Simulation summary

formula	symmetry	system	experimental value	method	remark	result
ordered InTe0.5S0.5	#166	-	-	DFT (PBEsol)	-	electronic DOS in a window of about ±0.2 eV centered on the Fermi energy 0.515 states/eV per atom; Fermi velocity averaged over the Fermi surface 6.980 10⁵ m/s
K2S2O4ClF	#6	-	-	DFT (PBEsol)	-	unit cell dimension a 4.956 Å; lattice parameter b 5.558 Å; cell parameter along the c axis 7.653 Å; density ρ 2.143 g cm⁻³; average distance from each atom to its closest neighbor 1.895 Å; ∠(a, c) of the conventional cell 106.6 degrees
LiSbS2	#141	at 4 GPa	-	DFT (PBEsol)	-	ΔH relative to Pmmm -327.3 meV/atom
BiSbSeTe2	#12	-	-	PET-OMAD-S+D3(BJ) (machine-learned potential)	-	lowest q = 0 optical phonon frequency ν_opt (minus sign if imaginary) 40.02 cm-1
Mg3Ti2O7	#36	-1.2% biaxial strain in the (001) plane	-	PET-MAD-S 1.6 (machine-learned potential)	-	strain energy 2.881 meV/atom; half-trace of the in-plane stress tensor (compression negative) -3.890 GPa
orthorhombic silicon diselenide	-	-	-	DFT-LDA	doubtful: it relaxed to a cell whose proportions differ from the given one's by over 8%	CBM effective mass 0.46 m0
TiSSe	-	sheet	-	DFT (PBEsol)	-	electronic DOS in a window of about ±0.2 eV centered on the Fermi energy 0.269 states/eV per atom; average in-plane Young's modulus of the sheet 64.56 N/m
CuB2I8	#164	-	-	PBEsol+D3(BJ)	-	calculated energy band gap 0.00 eV
Li2TaNbO6	#146	-3% uniaxial strain along [11-20]	-	MACE-MPA-0 (machine-learned potential)	-	strain energy 5.534 meV/atom; uniaxial tensile stress (negative in compression) -5.441 GPa
W6PtAl	#115	-	-	PET-OMat-S (machine-learned potential)	without LO-TO splitting	highest phonon wavenumber at q = 0 (without LO–TO splitting) 334 cm-1
tetragonal rutile vanadium dioxide	-	-	-	CHGNet 0.3.0 (machine-learned potential)	doubtful: it relaxed to a cell whose proportions differ from the given one's by over 8%	elastic stiffness c44 58.36 GPa; ν_VRH 0.366
orthorhombic barium iodide	#62	+3% biaxial strain in the (001) plane	-	DFT (PBE)	-	maximum first-shell bond length around iodine 3.716 Å; out-of-plane strain normal to (001) -2.255 %
InGaNAs	R3m	-	-	WC	doubtful: it includes the strain energy of another functional's geometry	formation energy -0.07 eV per atom
LaLuH6	#166	-	-	DFT (PBE)	-	formation energy -0.52 eV per atom
BiCu3S3	#148	+1.6% biaxial strain in the (0001) plane	BiCu3S3 (P212121): smallest direct gap 1.18 eV (film, 80 K, optical absorption onset)	DFT (PBE)	-	calculated minimum vertical band gap 0.458 eV
CdPSe3	#148	+1% biaxial strain in the (0001) plane	unstrained CdPSe3 (rhombohedral, R-3): band gap 2.28 eV	HSE06@PBE	-	calculated energy band gap 1.94 eV
Cu3IBr2	#164	-	-	GFN1-xTB (tight binding)	-	lowest q = 0 optical phonon frequency ν_opt (minus sign if imaginary) 48.18 cm-1
AlB2P2As	#119	-	-	DFT (PBEsol)	-	elastic stiffness c13 74.41 GPa; elastic stiffness c33 247.8 GPa; elastic stiffness c44 98.87 GPa
grattarolaite (Fe3PO7)	-	-2.25% biaxial strain in the (0001) plane	-	DFT (PBEsol)	not the ground state; without LO-TO splitting	highest phonon wavenumber at q = 0 (without LO–TO splitting) 1028 cm-1
LaVSe2Te2	#187	-	-	r2SCAN meta-GGA	-	electronic DOS in a window of about ±0.2 eV centered on the Fermi energy 0.441 states/eV per atom; spin polarization near the Fermi level 86.56 %; largest local spin magnetic moment μ_spin 2.109 μ_B
ordered Hf0.5Ti0.5O2	#141	-	-	DFT (PBE)	-	calculated minimum vertical band gap 3.682 eV
thallium iodide	#194	-	-	rSCAN	doubtful: it includes the strain energy of another functional's geometry	total energy with respect to the Cmcm structure 61.10 meV/atom
Ni4B6O15	#146	-	-	PBE+U	-	unit cell dimension a 12.03 Å; cell parameter along the c axis 6.652 Å
MnAu	#221	-	-	DFT (PBEsol)	not the ground state	net magnetization 2.02 Bohr magnetons per atom